Computed values

## Bi₂Ir₂O₇ pyrochlore, biaxially strained by +1.5% in the (111) plane
GGA-PBEsol results
reflectance at 589 nm: 18.14 %
refractive index at 589 nm: 2.413
extinction coefficient at 589 nm: 0.377
refractive index at 193 nm: 1.710
extinction coefficient at 193 nm: 1.628

## MgCd₂Zn₃S₆ (P3m1), biaxially strained by -1% in the (112̄0) plane
evGW@r2SCAN results
calculated band gap: 3.1 eV

## CsCoCl₃ (P6₃/mmc), biaxially strained by +2.25% in the (0001) plane
HSE03 results
largest spin moment on one atom: 2.664 μB
experimental value: CsCoCl3 (P63/mmc): ordered moment 3.11 μB (for Co, extrapolated to 0 K, by neutron diffraction, on a single crystal)

## BiAsSb₂S₃Te₃ (Pm), cell parameters taken from ScBiSb₂S₃Te₃
r2SCAN+D3(BJ) results
mean distance to the nearest neighbour: 2.695 Å
mean distance from the As site to its 6 nearest neighbours: 2.815 Å

## NbW4Mo2 (Cm), +3% biaxial strain in the (001) plane, other dimensions held
LAK results
density of states within about 0.2 eV of the Fermi level: 0.364 states/eV per atom

## CaCu2O3 (Cmmm)
MACE-MPA-0 (machine-learned potential) results
shear modulus (Hill average): 45.68 GPa
Young's modulus (Hill average): 119.2 GPa
Poisson's ratio (Hill average): 0.305
longitudinal speed of sound in a polycrystal: 5.774 km/s
transverse speed of sound in a polycrystal: 3.060 km/s
elastic Debye temperature: 442.2 K

## ordered Hf₂.₅Ti₁.₅W₃ (Pm)
HSE results
remark: doubtful: it includes the strain energy of another functional's geometry
formation energy: 0.2 eV/atom

## SrNi₂Ge₂ (I4/mmm)
r2SCAN+SOC results
density of states within about 0.4 eV of the Fermi level: 0.625 states/eV per atom

## LaTiP2 (R-3m)
PET-MAD-S 1.6 (machine-learned potential) results
remark: without LO-TO splitting
highest zone-center phonon frequency: 322 cm-1

## V₂FePd₅ (P4̄m2), cell parameters taken from V₂FeCu₅
GGA-PBEsol results
remark: doubtful: the average over energy may be far from the value at the Fermi level itself, and can even change the other way
density of states within about 0.2 eV of the Fermi level: 0.755 states/eV per atom

## In₅GaP₆ (P3m1), biaxially strained by -1% in the (0001) plane
r²SCAN results
strain normal to the (0001) plane: 0.521 %

## In₂SnCl₄ (C2/m)
GGA-PBEsol results
volume: 33 Å³/atom

## La4SbP2S (P2/m)
HSE results
remark: without LO-TO splitting
highest zone-center phonon frequency: 261 cm-1

## CoSn2Si2 (C2/m)
r2SCAN+rVV10 results
remark: doubtful: it includes the strain energy of another functional's geometry
formation energy: 0.2 eV/atom

## C₃₄H₄₄ (P1̄)
HSE06+D3 results
volume: 8 Å³/atom
experimental value: volume 8.63 Å³/atom (223 K, diffraction)

## CsRb2AsO4 (I-42m)
HSE results
lattice constant a: 6.736 Å
lattice constant c: 7.912 Å
density: 4.096 g/cm³
mean distance to the nearest neighbour: 2.170 Å

## ordered NbSe₀.₇₅S₁.₂₅ (Cm), 58% unlike-species pairs, Cm ordering
r2SCAN+D3(BJ) results
formation energy: -1.1 eV/atom

## Ca₆W₂N₆O (R3̄), 9 GPa
AM05 results
hole mass (harmonic mean over directions): 0.782 m_e

## LiNi₅ (P6̄2m)
GGA-PBEsol results
formation energy: 0.0 eV/atom

## Br (Fmmm)
r2SCAN0 results
calculated band gap: 2.7 eV

## Co₈Mn₃AlGa₄ (Pm3̄m)
LDA results
net magnetic moment: 0.8 μB/atom

## XeC2O4F2 (C2/m), -4.5% biaxial strain in the (100) plane, other dimensions held
HSE12 results
calculated band gap: 5.2 eV

## IrAg₇ (Fm3̄m)
r²SCAN results
bulk modulus: 127 GPa

## SrAgO₂ (P4/mmm)
SevenNet-l3i5 (machine-learned potential) results
remark: without LO-TO splitting
highest zone-center phonon frequency: 529 cm-1